Simulation summary

Pt4Cu3 (R3); DFT (r2SCAN); unit-cell parameter a 7.137 Å; lattice parameter c 6.604 Å; mass per unit volume 16.60 g/cm^3; mean NN distance 2.667 Å
WS2 (P-6m2), at 1.5 GPa; HSE06+D3; unit-cell parameter a 3.130 Å; lattice parameter c 6.608 Å; mass per unit volume 7.345 g/cm^3; mean NN distance 2.387 Å; shortest bond length from W to its first coordination sphere 2.387 Å; longest W–neighbour distance in the first coordination sphere 2.387 Å; vs lab value: WS2 (C7, P63/mmc) at ambient pressure: density 7.5 g/cm³
Cd4SSe2Te (Pmm2), 2 GPa; DFT-PBEsol; unit-cell parameter a 4.282 Å; lattice parameter b 8.584 Å; lattice parameter c 6.030 Å; mass per unit volume 5.748 g/cm^3; mean NN distance 2.577 Å; mean distance between the cadmium site and the 4 closest atoms 2.625 Å
VSiO2 (R-3m); DFT (r2SCAN); unit-cell parameter a 2.698 Å; lattice parameter c 18.36 Å; mass per unit volume 4.777 g/cm^3; mean NN distance 1.844 Å
ZnIr3La4 (Pmm2), under uniaxial strain of +1.5% in the [100] direction; DFT (r2SCAN); unit-cell parameter a 4.096 Å; lattice parameter b 4.429 Å; lattice parameter c 10.95 Å; mass per unit volume 10.01 g/cm^3; mean NN distance 2.846 Å; shortest bond length from La to its first coordination sphere 2.819 Å
Al3Ga4P2As5 (R3m); DFT (r2SCAN); unit-cell parameter a 3.969 Å; lattice parameter c 68.03 Å; mass per unit volume 4.274 g/cm^3; mean NN distance 2.418 Å
Ni6CoFe (Cmcm), ε_biax = +0.5% in the (010) plane; DFT-PBEsol; unit-cell parameter a 4.943 Å; lattice parameter b 13.83 Å; lattice parameter c 4.940 Å; mass per unit volume 9.186 g/cm^3; mean NN distance 2.442 Å; shortest bond length from Ni to its first coordination sphere 2.437 Å
CaGe4O9 (C2), ε_biax = -0.5% in the (010) plane; DFT (r2SCAN); unit-cell parameter a 7.182 Å; lattice parameter b 11.18 Å; lattice parameter c 4.703 Å; mass per unit volume 4.650 g/cm^3; mean NN distance 1.806 Å; shortest bond length from O to its first coordination sphere 1.742 Å; vs lab value: unstrained CaGe4O9 (hexagonal): density 4.61 g/cm³
Al2Se3 (C2/c); DFT (r2SCAN); unit-cell parameter a 6.448 Å; lattice parameter b 11.13 Å; lattice parameter c 6.274 Å; mass per unit volume 4.529 g/cm^3; mean NN distance 2.475 Å; β (conventional cell) 108.7 °; vs lab value: Al2Se3 (α): density 3.91 g/cm³
HfZrTi2N4 (R3m), at 3 GPa; DFT (r2SCAN); unit-cell parameter a 3.106 Å; lattice parameter c 30.37 Å; mass per unit volume 8.273 g/cm^3; mean NN distance 2.177 Å; shortest bond length from Ti to its first coordination sphere 2.139 Å; longest Ti–neighbour distance in the first coordination sphere 2.181 Å
Al3Fe5 (Cmmm); DFT-PBEsol; unit-cell parameter a 5.620 Å; lattice parameter b 7.970 Å; lattice parameter c 3.976 Å; mass per unit volume 6.716 g/cm^3; mean NN distance 2.418 Å; shortest bond length from Fe to its first coordination sphere 2.401 Å
Hf2Ti2IrCu (P4/mmm); DFT (r2SCAN); unit-cell parameter a 3.093 Å; lattice parameter c 10.61 Å; mass per unit volume 11.60 g/cm^3; mean NN distance 2.757 Å; shortest bond length from Ir to its first coordination sphere 2.698 Å; longest Ir–neighbour distance in the first coordination sphere 2.698 Å
MgCN2 (R-3m); hybrid DFT (HSE06); unit-cell parameter a 3.275 Å; lattice parameter c 14.09 Å; mass per unit volume 2.448 g/cm^3; mean NN distance 1.465 Å; shortest bond length from Mg to its first coordination sphere 2.203 Å; longest Mg–neighbour distance in the first coordination sphere 2.203 Å; vs lab value: a = 3.273, c = 14.128 Å (powder X-ray diffraction)
V2NiCoSb4 (P-3m1), ε_biax = -0.75% in the (0001) plane; DFT (r2SCAN); unit-cell parameter a 3.725 Å; lattice parameter c 12.03 Å; mass per unit volume 8.118 g/cm^3; mean NN distance 2.579 Å; shortest bond length from Ni to its first coordination sphere 2.556 Å; longest Ni–neighbour distance in the first coordination sphere 2.556 Å
Mg3BeN2O (P4/mmm); DFT (r2SCAN); unit-cell parameter a 3.076 Å; lattice parameter c 7.558 Å; mass per unit volume 2.923 g/cm^3; mean NN distance 1.829 Å
Se (C2221); rev-vdW-DF2; unit-cell parameter a 5.385 Å; lattice parameter b 8.929 Å; lattice parameter c 4.698 Å; mass per unit volume 4.644 g/cm^3; mean NN distance 2.307 Å; shortest bond length from Se to its first coordination sphere 2.307 Å; vs lab value: Se (trigonal, P3121): density 4.819 g/cm³ (298 K)
AgPt4Sr2Sb3 (P-4m2), under uniaxial strain of -3% in the [001] direction; DFT (r2SCAN); unit-cell parameter a 4.724 Å; lattice parameter c 10.18 Å; mass per unit volume 10.45 g/cm^3; mean NN distance 2.789 Å; shortest bond length from Pt to its first coordination sphere 2.563 Å; longest Pt–neighbour distance in the first coordination sphere 2.681 Å
Ti5VC6 (C2/m), ε_biax = -0.75% in the (100) plane; DFT (r2SCAN); unit-cell parameter a 5.277 Å; lattice parameter b 9.053 Å; lattice parameter c 5.226 Å; mass per unit volume 5.105 g/cm^3; mean NN distance 2.124 Å; shortest bond length from C to its first coordination sphere 2.112 Å
Fe3Pb4O8Br (P4/mmm), 3 GPa; DFT (r2SCAN); unit-cell parameter a 3.903 Å; lattice parameter c 15.44 Å; mass per unit volume 8.502 g/cm^3; mean NN distance 2.174 Å; mean distance between the bromine site and the 22 closest atoms 3.674 Å; vs lab value: Fe3Pb4O8Br (P4/mmm) at ambient pressure: a = 3.914, c = 15.509 Å (10 K, neutron powder diffraction)
AuPd4 (I4/mmm); DFT (r2SCAN); unit-cell parameter a 2.790 Å; lattice parameter c 19.82 Å; mass per unit volume 13.40 g/cm^3; mean NN distance 2.767 Å; shortest Au nearest-neighbor distance 2.790 Å
NbZrHf2S8 (P3m1); r2SCAN+D3(BJ); unit-cell parameter a 3.573 Å; lattice parameter c 23.40 Å; mass per unit volume 5.118 g/cm^3; mean NN distance 2.526 Å; shortest bond length from Zr to its first coordination sphere 2.542 Å; longest Zr–neighbour distance in the first coordination sphere 2.543 Å
Sn4CuAu2 (C2/m), 1 GPa; DFT-PBEsol; unit-cell parameter a 12.65 Å; lattice parameter b 4.261 Å; lattice parameter c 5.842 Å; mass per unit volume 10.40 g/cm^3; mean NN distance 2.707 Å; Sn-site bond distance averaged over the first neighbor shell 3.050 Å
MgCu2SiSe4 (Pmn21), -1% uniaxial strain along [010]; hybrid DFT (HSE06); unit-cell parameter a 8.008 Å; lattice parameter b 6.763 Å; lattice parameter c 6.545 Å; mass per unit volume 4.641 g/cm^3; mean NN distance 2.353 Å; shortest bond length from Se to its first coordination sphere 2.278 Å; vs lab value: MgCu2SiSe4 (Pmn21): a = 7.953, b = 6.797, c = 6.507 Å (single crystal, 293 K, single-crystal X-ray diffraction, on the paper's own axes); unstrained MgCu2SiSe4 (orthorhombic, Pmn21): density 4.676 g/cm³ (single crystal, calculated from X-ray cell)
ordered Ge0.5Si3.5C (Imm2), 6 GPa; DFT-PBEsol; unit-cell parameter a 2.925 Å; lattice parameter b 20.28 Å; lattice parameter c 4.611 Å; mass per unit volume 3.561 g/cm^3; mean NN distance 2.070 Å; shortest bond length from C to its first coordination sphere 1.838 Å